Computed values

- Ba2SmMgN3 (C2/m): r2SCAN (remark: 4f levels left out) calculated energy band gap 1.13 eV
- Na3Si3N5 (P-1): GW (G0W0 from r²SCAN) calculated energy band gap 5.17 eV
- Au2NbSbO6 (C2/m): r²SCANh calculated energy band gap 2.42 eV
- GaGe3N5 (C2/m): r2SCAN calculated energy band gap 2.45 eV
- Sb14B19N19Te14S7 (P3): HSE06 calculated energy band gap 1.11 eV
- Mn3WO6 (R3): r²SCAN+U calculated energy band gap 2.18 eV
- RuPoBr6 (P-1): r²SCAN+rVV10 calculated energy band gap 0.19 eV
- CsBaSi2NH6F22 (P1): HSE06 calculated energy band gap 6.78 eV
- Ba2Fe3O6(O2) (I-42m): HSE06 calculated energy band gap 3.15 eV
- C-type lutetium pyrosilicate: r2SCAN calculated energy band gap 5.28 eV [lab value: optical gap 7.15 eV (10 K, exciton peak in synchrotron VUV luminescence excitation)]
- SmFe10Si2 (Immm): r2SCAN (remark: 4f levels left out) calculated energy band gap 0.00 eV
- CaRu2O5 (Pnma): HSE06 calculated energy band gap 1.63 eV